First-principles data

rev-vdW-DF2 gives calcite-type iron borate (space group #167) (remark: without LO-TO splitting) a highest Γ-point phonon frequency of 1157 cm-1.

rVV10 gives gahnite (zinc aluminate) (remark: without LO-TO splitting) a highest Γ-point phonon frequency of 740 cm-1. As measured, it has a highest zone-centre phonon of 758 cm⁻¹ (single crystal, Raman).

MS2 predicts that monoclinic potassium lutetium tungstate (remark: without LO-TO splitting) has a highest Γ-point phonon frequency of 939 cm-1.

PET-OMat, harmonic, on a structure that the potential relaxed and DFT didn't predicts that rocksalt niobium carbide (remark: without LO-TO splitting) has a highest Γ-point phonon frequency of 477 cm-1. Experiment gives NbC (Fm-3m) a zone-centre TO phonon of 17 THz (zone-centre optical mode, TO and LO not distinguished).

revTPSS predicts that rocksalt strontium selenide (space group #225) (remark: without LO-TO splitting) has a highest Γ-point phonon frequency of 135 cm-1. In the lab, it shows a zone-centre TO phonon of 141 cm⁻¹.

BEEF-vdW gives Nb2CAs MAX phase (remark: without LO-TO splitting) a highest Γ-point phonon frequency of 597 cm-1.

LAK gives ceria (CeO2) (space group Fm-3m) (remark: without LO-TO splitting) a highest Γ-point phonon frequency of 420 cm-1. Experiment gives it a highest zone-centre phonon of 465 cm⁻¹ (fluorite).

revPBE gives zincblende mercury selenide (remark: without LO-TO splitting) a highest Γ-point phonon frequency of 101 cm-1. When it is measured, the highest zone-centre phonon is 133 cm⁻¹ (90 K, Raman scattering).

PBEsol, harmonic, on the crystal relaxed again in that predicts that zero-dimensional perovskite tetracesium lead hexabromide (remark: without LO-TO splitting) has a highest Γ-point phonon frequency of 122 cm-1. In the lab, Cs4PbBr6 (R-3c) shows a highest zone-centre phonon of 126 cm⁻¹ (film, Raman spectroscopy).

PET-MAD, harmonic, on a structure that the potential relaxed and DFT didn't gives layered lithium cobalt oxide (remark: without LO-TO splitting) a highest Γ-point phonon frequency of 602 cm-1. When LiCoO2 (R-3m) is measured, the highest zone-centre phonon is 595 cm⁻¹ (rhombohedral layered, Raman spectroscopy).

DFT (PBEsol) gives rocksalt magnesium sulfide (remark: without LO-TO splitting) a highest Γ-point phonon frequency of 242 cm-1. In the lab, it shows a highest zone-centre phonon of 240 cm⁻¹ (infrared spectroscopy).

BEEF-vdW gives rocksalt potassium bromide (remark: without LO-TO splitting) a highest Γ-point phonon frequency of 106 cm-1. In experiments on KBr (Fm-3m), the highest zone-centre phonon is 115 cm⁻¹ (film, far-infrared transmission).

PET-MAD, harmonic, on a structure that the potential relaxed and DFT didn't gives sulvanite Cu3VS4 (remark: without LO-TO splitting) a highest Γ-point phonon frequency of 431 cm-1.

revPBE predicts that lithium trivanadate (space group #11) (remark: without LO-TO splitting) has a highest Γ-point phonon frequency of 1018 cm-1.

LAK gives B2 thallium bromide (remark: without LO-TO splitting) a highest Γ-point phonon frequency of 33 cm-1. In the lab, TlBr (Pm-3m) shows a zone-centre TO phonon of 43 cm⁻¹ (table mostly at 300 K).

HSE06+D3 predicts that cadmium chloride (space group #166) (remark: without LO-TO splitting) has a highest Γ-point phonon frequency of 236 cm-1.